1. niobium aluminum carbide Nb$_{4}$AlC$_{3}$ (space group P6$_{3}$/mmc): LAK lattice constant a 3.162 angstrom, lattice parameter c 24.477 angstrom [measured: a = 3.13, c = 24.121 Å (powder, X-ray diffraction)]
2. luberoite (Pt$_{5}$Se$_{4}$): HSE06 hybrid DFT lattice constant a 6.598 angstrom, unit-cell edge length b 4.623 angstrom, lattice parameter c 11.154 angstrom, β angle 101.85 deg [measured: a = 6.584, b = 4.602, c = 11.1 Å (single crystal, X-ray diffraction, on the paper's own axes)]